We ran HISS on Mg4NiRh (Cmmm, orthorhombic) (-3% biaxial strain in (010), no Poisson relaxation) and found that its density of states within about 0.2 eV of the Fermi level is 0.206 states/eV per atom, its energy relative to the unstrained cell is 15.33 meV/atom and its mean in-plane stress, positive in tension is -5.332 GPa. When Ni3PtSi8 (Pm-3m, cubic) is calculated with LDA, the energy of formation is -0.5 eV per atom. Measurements on unstrained La2O3 (Ia-3) find a volume of 18.62 Å³/atom (diffraction). We ran r2SCAN on hexagonal La2O3 (P-3m1) (+1.5% uniaxial strain along [11-20]) and found that its volume is 16 Å³ per atom. When Sr4Au6GaSi (Fmm2, orthorhombic) is calculated with HSE06, the energy of formation is -0.7 eV per atom. When LiCaAs (P4/nmm, tetragonal) is calculated with DD-r2SCANH, the calculated band gap is 2.2 eV. When Nb2AsP (Pc) is calculated with r2SCAN, the shortest distance from Nb to its first shell of neighbours is 2.559 Å and the longest distance from Nb to its first shell of neighbours is 2.606 Å. When Nb2Ti2CN (Pm, monoclinic) is calculated with r2SCAN, the mean distance from the Nb site to its 3 nearest neighbours is 2.179 Å. We ran HISS on EuNiZnAl2 (I4mm, tetragonal) and found that its density of states within about 0.2 eV of the Fermi level is 0.468 states/eV per atom, its spin polarisation near the Fermi level is 0.47 % and its largest spin moment on one atom is 6.959 μB. We ran SevenNet-0 (machine-learned potential) on SrAg2S2 (I4/mmm) (remark: without LO-TO splitting) and found that its top optical phonon is 257 cm⁻¹. When Cd3HgSeTe3 (R3m) is calculated with LDA (remark: without LO-TO splitting), the top optical phonon is 175 cm⁻¹. We ran r2SCAN on ZnMg2 (I4/mcm, tetragonal) and found that its density of states within about 0.2 eV of the Fermi level is 0.337 states/eV per atom. When Ca2C3 (Pnnm) is calculated with DD-RSH-CAM+SOC, the calculated smallest direct gap is 3.201 eV. When Cs2SeF2BrCl3 (Fmm2, orthorhombic) is calculated with r2SCAN+D3(BJ)-ATM, the hole mass (harmonic mean over directions) is 1.859 m_e and the highest zone-centre vibration of the computed cell is 447.9 cm⁻¹. We ran HISS on Pb6S5 (C2/m) and found that its volume is 27 Å³ per atom. We ran MGGAC on Ba2OS (R-3m, rhombohedral) and found that its calculated band gap is 2.7 eV. We ran HSE06 on HfTiGe (I4/mmm) and found that its density of states within about 0.2 eV of the Fermi level is 0.731 states/eV per atom.